According to DFT-PBEsol, CdSc2S4 in Fd-3m has a lowest ω_opt(Γ) (< 0 if imaginary) of 82.39 cm^-1 and a linear birefringence (e-ray index minus o-ray index) of 0.000.
According to GFN1-xTB (tight binding), In2Ga3AlN6 in Cm (-3% biaxial strain in the (001) plane) has a mean atomic volume of 13.7 A^3/atom.
According to PBE+rVV10L, W2NbC3 in P-3m1 has a density of states at the Fermi level of 0.429 states/eV per atom.
According to DFT-PBE, YAsGa4Al2N8 in I-4m2 (on the lattice of YScGa4Al2N8) has a mean distance to the closest neighbouring atom of 1.965 Å and a ⟨d⟩ from the As site to its 4 NNs of 2.150 Å.
At the DFT-PBEsol level, InSbS4 in Cmmm shows a mean atomic volume of 23.4 A^3/atom.
At the SCAN level, NiO in R-3m (+2.4% uniaxial strain along [0001]) shows a largest atomic spin magnetic moment of 1.571 μB. In the lab, unstrained NiO (rhombohedral, R-3m) shows an ordered moment of 2 μB (for Ni, neutron diffraction).
According to DFT-PBEsol, HfZr2SnO8 in Amm2 (+6.75% shear strain between [001] and [100]) has an E_strained − E_unstrained of 1.962 meV per atom and a shear component of the stress tensor of 1.419 GPa.
At the PBE+D3(BJ) level, MoReS4 in R3m (at 4.5 GPa) shows a mean atomic volume of 15.9 A^3/atom.
According to DFT-PBE, HfZr2TiN4 in Imm2 (+1.5% biaxial strain in the (001) plane, other dimensions held) has a calculated energy gap of 0.00 eV.
According to RPBE, Ag2CuBi in P3m1 (remark: doubtful) has a ⟨v_F⟩ of 8.422 10⁵ m/s.
At the DFT-PBE level, tetragonal LaOF in P4/nmm shows a VRH shear modulus G of 46.84 GPa, a VRH Young's modulus of 122.3 GPa, an energy relative to the R-3m phase of -5.01 meV per atom, a ν (Hill average) of 0.306 and a longitudinal wave velocity of the polycrystalline aggregate of 5.330 km s⁻¹.
At the DFT-PBE level, Li2CdSiS4 in I-4 shows a mass density of 2.759 g cm⁻³, a mean distance to the closest neighbouring atom of 2.279 Å, a lattice parameter a of 5.649 Å, a c of 10.66 Å and a ⟨d⟩ from the S site to its 4 NNs of 2.411 Å. When Li2CdSiS4 (orthorhombic, Pmn21) is measured, the density is 2.88 g/cm³ (X-ray density).
According to DFT-PBE, ZrMoN2 in P-6m2 has a density of states within about 0.2 eV of the Fermi energy of 0.254 states/eV per atom.
According to PBE+U, V2Sb2Ga2O9 in Pbam has a total magnetic moment per atom of 0.00 μ_B/atom.
According to DFT-PBEsol, SrFe2P2 in I4/mmm has a mass density of 5.473 g cm⁻³, a mean distance to the closest neighbouring atom of 2.374 Å, a lattice parameter a of 3.779 Å, a c of 11.10 Å and a ⟨d⟩ from the P site to its 4 NNs of 2.176 Å. Measurements on SrFe2P2 (I4/mmm) find a = 3.825, c = 11.612 Å (crystal structure determination).
At the DFT (r2SCAN) level, Ce2YLuO6 in Pm shows an effective mass of electrons of 2.03 m0.
According to DFT-PBEsol, TiSi in Cmmm has a lattice parameter a of 3.608 Å, a unit cell dimension b of 4.132 Å, a c of 3.789 Å, a mass density of 4.466 g cm⁻³, a mean distance to the closest neighbouring atom of 2.616 Å and a shortest center-to-vertex distance in the Ti coordination polyhedron of 2.616 Å. In experiments on TiSi (Pnma), the density is 4.21 g/cm³ (X-ray).
At the DFT-PBEsol level, tetragonal LiInO2 (-2% uniaxial strain along [001]) shows a mean atomic volume of 10.8 A^3/atom.
According to DFT-PBEsol, PtH4 in I41md (+2% biaxial strain in the (001) plane, other dimensions held) has an E_strained − E_unstrained of 1.916 meV per atom and a direction-averaged in-plane stress σ_ip (positive for tension) of 2.313 GPa.
According to DFT (r2SCAN), B2 ScPt has a mean atomic volume of 17.8 A^3/atom. When ScPt (Pm-3m) is measured, the volume is 17.45 Å³/atom (diffraction).
At the DFT-PBEsol level, Co2GeSi in P4/mmm (on the lattice of Ru2GeSi) shows a c-axis Drude plasma frequency of 4.065 eV, a ρ × λ (directional average) of 11.34 10⁻¹⁶ Ω m², a ρλ perpendicular to the c-axis of 9.858 10⁻¹⁶ Ω m² and a ρ_0λ along c of 16.21 10⁻¹⁶ Ω m².
According to DFT (LDA), TiSi2C3 in P3m1 (remark: doubtful: it includes the strain energy of another functional's geometry) has an E_form of 0.45 eV/atom.
According to PET-MAD-S 1.6 (machine-learned potential), Ti3V2N5 in Immm has a B_0 of 277 GPa.
At the PET-OMat-S (machine-learned potential) level, zincblende AlP (-3% uniaxial strain along [110]) shows a mean atomic volume of 20.6 A^3/atom.
At the DFT-PBEsol level, Ti2Ag in I4/mmm (on the lattice of Zr2Ag) (remark: doubtful) shows a density of states within about 0.2 eV of the Fermi energy of 0.660 states/eV per atom.
According to DFT-PBE, KAg2AsO4 in I-42m (+3% uniaxial strain along [110]) has an avg. transverse strain ε_T of -1.347 %.
At the PBE+D3(BJ) level, Hf3VS8 in P2/m shows a ⟨d⟩ from the V site to its 6 NNs of 2.420 Å.
According to DFT-PBE, Sr2NBr in R-3m has a mean atomic volume of 25.0 A^3/atom. In experiments on it, the volume is 24.37 Å³/atom (diffraction).
According to hybrid DFT (HSE06), a nanosheet of BiVBr6 (remark: doubtful: the run may have ended in a false, metastable or unconverged electronic or spin state) has a largest atomic spin magnetic moment of 2.059 μB.
According to rev-vdW-DF2, CrAlCl6 in R3 has a calculated energy gap of 1.89 eV.
At the SevenNet-0 (machine-learned potential) level, Sn2NO in R-3m (remark: without LO-TO splitting) shows a maximum zone-center phonon frequency (no LO-TO splitting) of 216 cm^-1.
According to DFT (r2SCAN), HfTi6N7 in I4/mmm has a mean atomic volume of 9.9 A^3/atom.